Compound & Space group & System & Theory & Remark & Result & expt. \\
\hline
orthorhombic ordered Hf0.75Ti0.25O2 & Amm2, no. 38 & - & SevenNet-l3i5 (machine-learned potential) & - & volume 11.0 Å3/atom & - \\
gamma-Li3PO4 & - & - & GGA-PBE & - & electron band mass 0.62 m0 & - \\
InGaAl2O6 & R3 & - & GGA-PBE & doubtful & mh* (harmonic average over directions) 2.056 m0 & - \\
tetragonal Cs2LiLaCl6 & P4/mmm, no. 123 & - & PBE+D3 & doubtful & mh* (harmonic average over directions) 4.149 m0 & - \\
trigonal TaNbCN & P3m1, no. 156 & +1% biaxial strain in the (0001) plane, other dimensions held & PET-OMat-S (machine-learned potential) & - & E_strain 4.854 meV per atom; mean biaxial stress (tension positive) 6.865 GPa & - \\
rhombohedral ordered Sc0.5In0.5N & R-3m, no. 166 & at 12 GPa & MACE-MPA-0 (machine-learned potential) & - & volume 11.4 Å3/atom & - \\
rhombohedral RuIr & R-3m, no. 166 & - & GGA-PBEsol & - & a 2.687 Å; c-axis lattice parameter 26.33 Å; ρ 17.75 g/cc; mean nearest-neighbour (NN) spacing 2.662 Å & - \\
hexagonal Mo3ReS8 & P-6m2, no. 187 & - & PBE+D3(BJ) & - & volume 17.1 Å3/atom & - \\
wurtzite BP & P63mc & - & GGA-PBEsol & - & E − EZB 9.61 meV per atom & - \\
W2MoReS8 & P3m1 & +0.8% biaxial strain in the (11-20) plane & PBE+D3(BJ) & - & ε⊥ (normal to the (11-20) plane) -0.168 % & - \\
BaNa2S2 & P-3m1 & - & GGA-PBEsol & - & electron band mass 0.28 m0 & - \\
HfSn2S4Se2 & - & sheet, +2.4% biaxial strain in its plane & WC & - & calculated minimum vertical band gap 1.029 eV & - \\
Sr2CaO3 & P-3m1 & - & WC+SOC & - & calculated VBM–CBM gap 3.26 eV & - \\
cubic CsPbF3 & Pm-3m & - & SevenNet-0 (machine-learned potential) & - & volume 23.5 Å3/atom & volume = 21.77 Å³/atom (diffraction) \\
tetragonal CaLaSn6 & P4/mmm, no. 123 & - & SCAN & - & mean density of states in a window of roughly ±0.2 eV centred on EF 0.412 states/eV per atom & - \\
tetragonal Sr2ZrSnO6 & P4/m, no. 83 & - & MACE-MPA-0 (machine-learned potential) & - & lowest zone-center optical phonon frequency (negative if imaginary) 37.61 1/cm & - \\
zinc-blende GaBi & - & at 1 GPa & GGA-PBE & - & mean density of states in a window of roughly ±0.2 eV centred on EF 0.114 states/eV per atom & - \\
cubic perovskite LiSrH3 & - & - & PET-MAD-S 1.6 (machine-learned potential) & - & polycrystalline P-wave velocity 5.838 km s⁻¹; polycrystalline transverse sound velocity 4.008 km s⁻¹; Debye characteristic temperature from elastic data 584.5 K & - \\
InAlO3 & R32 & - & GGA-PBEsol & doubtful: it includes the strain energy of another functional's geometry & ΔHf -2.31 eV/atom & - \\
MnP-type WP & Pnma, no. 62 & at 12 GPa & GGA-PBE & - & a 5.648 Å; cell parameter along the b axis 3.193 Å; c-axis lattice parameter 6.205 Å; ρ 12.75 g/cc; mean nearest-neighbour (NN) spacing 2.448 Å; smallest first-neighbour distance of tungsten 2.448 Å & WP (MnP-type orthorhombic, Pnma): a = 5.722, b = 3.243, c = 6.211 Å (300 K, Pnma setting, powder X-ray diffraction, on the paper's own axes); WP (Pnma) at ambient pressure: density = 12.365 g/cm³ (X-ray) \\
SnSeTe & - & sheet & GGA-PBEsol & without LO-TO splitting & highest phonon wavenumber at q = 0 (without LO–TO splitting) 227 1/cm & - \\
trigonal KLi2Mn6O12 & P-3, no. 147 & - & r2SCAN meta-GGA & - & total magnetic moment per atom 1.00 μ_B/atom & - \\
trigonal Sr2In2SnPb & P3m1, no. 156 & - & GGA-PBE & - & ΔHf -0.44 eV/atom & - \\
In5GaTe2Se4 & - & sheet, +1.5% biaxial strain in its plane & GGA-PBEsol & doubtful & electron affinity 4.61 eV & - \\
orthorhombic SrAl2TiO6 & Imm2, no. 44 & at 3 GPa & GGA-PBE & - & volume 10.2 Å3/atom & - \\
orthorhombic CoNiGeSi & Pmn2_1, no. 31 & - & GGA-PBE & doubtful: it includes the strain energy of another functional's geometry & ΔHf -0.38 eV/atom & - \\
trigonal Zr4In2BO & P-3m1, no. 164 & at 8 GPa & GGA-PBEsol & - & a 3.321 Å; c-axis lattice parameter 14.32 Å; ρ 7.543 g/cc; mean nearest-neighbour (NN) spacing 2.459 Å; smallest first-neighbour distance of indium 3.014 Å; d_max from In to its first coordination shell 3.321 Å & - \\
Bi2S3 & - & sheet & HSE06@PBE & - & ionization potential 6.87 eV & - \\
trigonal CdZnSSe & P3m1, no. 156 & - & HSE06@PBE & - & calculated VBM–CBM gap 1.83 eV & Cd0.5Zn0.5S0.5Se0.5 (wurtzite, P63mc): band gap = 2.45 eV (film, 300 K, optical transmission) \\
β-Ge3N4 & P6_3/m, no. 176 & started as P63 & GGA-PBEsol & - & calculated VBM–CBM gap 2.13 eV & - \\
tetragonal TiCrC2 & P4/mmm, no. 123 & - & DFT-LDA & not the ground state; doubtful & Voigt–Reuss–Hill shear modulus 203.9 GPa; Young's modulus (Voigt–Reuss–Hill average) 504.5 GPa; c11 561.7 GPa; c12 248.4 GPa; c13 146.7 GPa; c33 671.5 GPa & - \\
tetragonal Bi2TiAlO6 & I4/m, no. 87 & at 6 GPa & GGA-PBEsol & - & volume 11.3 Å3/atom & - \\